First-principles data

We ran HSE on Na$_{2}$Co$_{2}$B$_{12}$O$_{21}$ in C2/c and found that its calculated least direct gap is 4.86 eV.

When Ca$_{2}$NiPaO$_{6}$ in C2/m is calculated with HSE, the calculated least direct gap is 2.43 eV and the calculated band gap with spin-orbit coupling is 2.34 eV.

We ran HSE on zinc blende CdS and found that its calculated least direct gap is 2.11 eV and its calculated band gap with spin-orbit coupling is 2.10 eV. When it is measured, the band gap is 2.42 eV (sphalerite, 298 K).

When RbNaCuBr$_{4}$ in P$\bar{1}$ is calculated with r2SCAN+rVV10, the calculated least direct gap is 0.39 eV.

When Mn$_{3}$PtO$_{8}$ in R$\bar{3}$m is calculated with HSE, the calculated least direct gap is 2.61 eV and the calculated band gap with spin-orbit coupling is 2.50 eV.

When CsAsF6 in R-3 is calculated with HSE, the calculated least direct gap is 8.40 eV and the calculated band gap with spin-orbit coupling is 8.36 eV.

When LaVF$_{5}$ in C2/c is calculated with HSE, the calculated least direct gap is 3.40 eV.

We ran HSE on ZnMnO$_{3}$ in Pnma and found that its calculated least direct gap is 2.26 eV.

When CsSnMoF$_{6}$ in Imma is calculated with HSE, the calculated least direct gap is 3.40 eV.

We ran HSE on Rb$_{2}$LaGdO$_{4}$ in P$\bar{3}$m1 and found that its calculated least direct gap is 5.04 eV.

We ran r2SCAN+rVV10 on C$_{3}$H$_{7}$CdCl$_{2}$NO$_{2}$ in Pna2$_{1}$ and found that its calculated least direct gap is 4.92 eV.

We ran HSE on Mn$_{11}$Ta$_{4}$O$_{21}$ in P$\bar{3}$c1 and found that its calculated least direct gap is 4.02 eV and its calculated band gap with spin-orbit coupling is 3.76 eV.

We ran r2SCAN+rVV10 on C$_{10}$H$_{5}$ClO$_{3}$ in P$\bar{1}$ and found that its calculated least direct gap is 2.81 eV.

We ran HSE on BaAg$_{2}$SiSe$_{2}$S$_{2}$ in C2 and found that its calculated least direct gap is 1.83 eV and its calculated band gap with spin-orbit coupling is 1.53 eV.

We ran HSE on ordered W$_{0.5}$Mo$_{0.5}$S$_{2}$ in Cmm2 and found that its calculated least direct gap is 2.18 eV, its calculated band gap with spin-orbit coupling is 1.49 eV and its calculated least direct gap with spin-orbit coupling is 1.99 eV. In the lab, W0.5Mo0.5S2 (alloy, P63/mmc) shows a smallest direct gap of 1.86 eV (300 K, A exciton transition energy, exciton binding not added). In the lab, W0.5Mo0.5S2 (alloy, P63/mmc) shows a band gap of 1.4 eV (photoluminescence at ambient conditions).

When LuNpO$_{4}$ in P4/mmm is calculated with r²SCAN, the calculated least direct gap is 0.40 eV and the calculated band gap with spin-orbit coupling is 0.21 eV.

When HfTiIr$_{2}$Sb$_{2}$ in Pm is calculated with HSE, the calculated least direct gap is 1.86 eV, the calculated band gap with spin-orbit coupling is 1.64 eV and the calculated least direct gap with spin-orbit coupling is 1.74 eV.

We ran HSE on Ca$_{2}$Zn$_{2}$Sb$_{3}$ in C2/m and found that its calculated least direct gap is 0.51 eV, its calculated band gap with spin-orbit coupling is 0.37 eV and its calculated least direct gap with spin-orbit coupling is 0.42 eV.

We ran r2SCAN+U on MgCr$_{2}$O$_{2}$(PO$_{4}$)$_{2}$ in P$\bar{1}$ and found that its calculated least direct gap is 0.48 eV.

We ran HSE on LaCeH$_{2}$Cl$_{4}$ in P$\bar{6}$m2 and found that its calculated least direct gap is 4.34 eV.

When Cr$_{3}$(PO$_{4}$)$_{2}$ in P$\bar{1}$ is calculated with r2SCAN+U, the calculated least direct gap is 2.75 eV.

When BaCu$_{2}$O$_{4}$ in I4$_{1}$/a is calculated with GW (G0W0 from r2SCAN), the calculated least direct gap is 1.90 eV, the quasiparticle weight at valence top is 0.64, the quasiparticle weight at conduction bottom is 0.65, the calculated band gap with spin-orbit coupling is 1.87 eV and the calculated least direct gap with spin-orbit coupling is 1.90 eV.

When Na$_{2}$LiPS$_{4}$ in I$\bar{4}$2m is calculated with HSE, the calculated least direct gap is 3.41 eV and the calculated band gap with spin-orbit coupling is 3.40 eV.

When KMnPuBr$_{6}$ in P$\bar{3}$1c is calculated with HSE, the calculated least direct gap is 3.46 eV.